Tl2S (R3) / HSE06, corrected for spin-orbit coupling / ΔH_f: -0.30 eV atom⁻¹; vs measured: Tl2S (anti-CdI2 type): formation enthalpy = -97 kJ/mol, or -0.335 eV/atom
Er2Ba3P4S16 (Pbcn) / r2SCANh / lattice parameter a: 19.242 angstrom / lattice constant b: 10.319 angstrom / lattice constant c: 12.648 angstrom; vs measured: a = 19.078, b = 10.241, c = 12.568 Å (293 K, diffraction, on the paper's own axes)
LaIr3 (R-3m) / PBE0 / lattice parameter a: 5.364 angstrom / lattice constant c: 26.492 angstrom; vs measured: a = 5.32, c = 26.34 Å (rhombohedral PuNi3 type, hexagonal setting, diffraction)
tetragonal thallium indium diselenide / PBE, Reuss's bound, as under hydrostatic pressure / compression modulus: 22 GPa
lutetium nickel borocarbide (I4/mmm) / PBE+D3 / ΔH_f: -0.52 eV atom⁻¹
monoclinic strontium chromate / r2SCAN0 / calculated electronic band gap: 5.49 eV; vs measured: band gap = 2.44 eV
wurtzite CdS (P63mc) / BEEF-vdW (remark: without LO-TO splitting) / highest Γ-point phonon frequency: 277 cm-1; vs measured: CdS (F-43m): highest zone-centre phonon = 246 cm⁻¹ (film, 4.1 nm, 100 K, in situ resonant Raman)
uvarovite (Cr2Ca3Si3O12) / HSEsol / lattice parameter a: 11.904 angstrom; vs measured: a = 11.999 Å (garnet, 299 K, X-ray diffraction)
copper oxysulfate (C2/m) / r2SCANh / volume per atom: 11.8 Å^3/atom; vs measured: volume = 11.94 Å³/atom (diffraction)
rubidium calcium fluoride (Pm-3m) / PBE0 / calculated lowest direct bandgap: 9.49 eV; vs measured: band gap = 10.8 eV (perovskite, impurity luminescence excitation spectrum)
Bi2I4O13 (P212121) / LDA / calculated lowest direct bandgap: 2.59 eV
brownmillerite-type Co2Sr2O5 (Ima2) / r²SCAN / Co spin magnetic moment m_s: 2.69 μ_B / O spin magnetic moment m_s: 0.30 μ_B; vs measured: ordered moment = 3.12 μB (for Co, give or take 0.13, the larger of two, on the octahedral site, at 10 K, by neutron diffraction, on a powder)
Pb2RbBr5 (I4/mcm) / RPBE / lattice parameter a: 8.884 angstrom / lattice constant c: 16.332 angstrom; vs measured: a = 8.445, c = 14.593 Å (tetragonal (NH4)Pb2Br5 type, 300 K, synchrotron X-ray powder diffraction)
Ba3ZnSb2O9 (P63/mmc) / B3LYP / electronic dielectric constant: 3.75
claudetite (As2O3) (P21/c) / BLYP (remark: it relaxed far from the starting structure) / volume per atom: 28.2 Å^3/atom; vs measured: volume = 15.41 Å³/atom (diffraction)
β-digallium triselenide (Cc) / HSE06 / volume per atom: 25.4 Å^3/atom; vs measured: volume = 24.56 Å³/atom (diffraction)